Computed values

compound	space group	system	functional	remark	result	measured
GaAl3Sb4	P-4m2	-	DFT-PBEsol	-	ρ 4.539 g/cm3; mean nearest-neighbour distance 2.664 Å; lattice parameter a 4.358 Å; unit-cell edge length c 12.28 Å; avg. NN distance at the Sb site (4 neighbors) 2.666 Å	-
B2 MgLa	-	+2% uniaxial strain along [001]	DFT-PBEsol	-	ρ 4.519 g/cm3; mean nearest-neighbour distance 3.390 Å; shortest bond length from La to its first coordination sphere 3.390 Å; longest La bond length in the first coordination shell 3.390 Å; average strain perpendicular to the loading direction -0.779 %	-
KAuTe	P6_3/mmc, no. 194	-	DFT-PBEsol	-	ρ 6.552 g/cm3; mean nearest-neighbour distance 3.008 Å; lattice parameter a 4.665 Å; unit-cell edge length c 9.781 Å; avg. NN distance at the K site (12 neighbors) 3.638 Å	a = 4.646, c = 9.744 Å (diffraction)
In2PN	P-4m2, no. 115	-	DFT-PBEsol	-	ρ 5.719 g/cm3; mean nearest-neighbour distance 2.290 Å; lattice parameter a 3.840 Å; unit-cell edge length c 5.407 Å; avg. NN distance at the N site (4 neighbors) 2.225 Å	-
NbCuRhAl	P4mm, no. 99	-	DFT-r2SCAN	-	ρ 8.398 g/cm3; mean nearest-neighbour distance 2.597 Å; lattice parameter a 2.886 Å; unit-cell edge length c 6.800 Å; avg. NN distance at the Cu site (13 neighbors) 2.756 Å	-
Cs2NaVCl6	Fm-3m, no. 225	-	DFT-r2SCAN	-	ρ 3.329 g/cm3; mean nearest-neighbour distance 2.686 Å; lattice parameter a 10.33 Å; avg. NN distance at the V site (6 neighbors) 2.397 Å	a = 10.35 Å
LiCu2Si	Fm-3m	-	DFT-PBEsol	-	ρ 5.854 g/cm3; mean nearest-neighbour distance 2.463 Å; lattice parameter a 5.687 Å; avg. NN distance at the Si site (8 neighbors) 2.463 Å	a = 5.776 Å (diffraction)
luzonite-type In0.25Ga0.75P	-	-	DFT-PBEsol	-	ρ 4.357 g/cm3; mean nearest-neighbour distance 2.387 Å; lattice parameter a 5.547 Å; mean interatomic distance between indium and its 4 nearest neighbouring atoms 2.500 Å; mean interatomic distance between gallium and its 4 nearest neighbouring atoms 2.371 Å	-
BaPb3Se4	Pm-3m	-	DFT-PBEsol	-	ρ 7.389 g/cm3; mean nearest-neighbour distance 3.114 Å; lattice parameter a 6.228 Å; mean interatomic distance between barium and its 6 nearest neighbouring atoms 3.114 Å; mean interatomic distance between lead and its 6 nearest neighbouring atoms 3.114 Å	-
half-Heusler VCoSn	-	-	DFT-PBEsol	-	ρ 8.068 g/cm3; mean nearest-neighbour distance 2.481 Å; lattice parameter a 5.731 Å; avg. NN distance at the V site (4 neighbors) 2.481 Å	-
Pt3Au	Pm-3m, no. 221	-	DFT-PBEsol	-	ρ 20.99 g/cm3; mean nearest-neighbour distance 2.797 Å; lattice parameter a 3.955 Å; mean interatomic distance between platinum and its 12 nearest neighbouring atoms 2.797 Å; mean interatomic distance between gold and its 12 nearest neighbouring atoms 2.797 Å	-
Cd2MgS3	Imm2, no. 44	-	DFT-PBEsol	-	ρ 3.983 g/cm3; mean nearest-neighbour distance 2.470 Å; lattice parameter a 4.089 Å; cell parameter along the b axis 12.24 Å; unit-cell edge length c 5.754 Å; avg. NN distance at the Mg site (4 neighbors) 2.445 Å	-
cubic BaF2	Fm-3m	-1.5% uniaxial strain along [110]	DFT-PBEsol	-	ρ 4.996 g/cm3; mean nearest-neighbour distance 2.656 Å; shortest bond length from Ba to its first coordination sphere 2.656 Å; longest Ba bond length in the first coordination shell 2.675 Å; average strain perpendicular to the loading direction 0.482 %	unstrained BaF2 (Fm-3m): density 4.89 g/cm³ (printed as specific gravity)
2H-CuInO2	P6_3/mmc, no. 194	-	DFT-PBEsol	-	ρ 6.447 g/cm3; mean nearest-neighbour distance 1.911 Å; lattice parameter a 3.297 Å; unit-cell edge length c 11.51 Å; avg. NN distance at the In site (6 neighbors) 2.177 Å	-
YInN2	P3m1	-	DFT-PBEsol	-	ρ 5.842 g/cm3; mean nearest-neighbour distance 2.182 Å; lattice parameter a 3.708 Å; unit-cell edge length c 5.533 Å; avg. NN distance at the In site (4 neighbors) 2.194 Å	-
Rb	Im-3m	+1.6% biaxial strain in the (001) plane	DFT-PBEsol	doubtful: the k-mesh, or the interpolation on it, may be too coarse	ρ 1.645 g/cm3; mean nearest-neighbour distance 4.824 Å; shortest bond length from Rb to its first coordination sphere 4.824 Å; longest Rb bond length in the first coordination shell 4.824 Å; strain component in the direction normal to (001) -3.419 %	unstrained Rb (Im-3m): density 1.59 g/cm³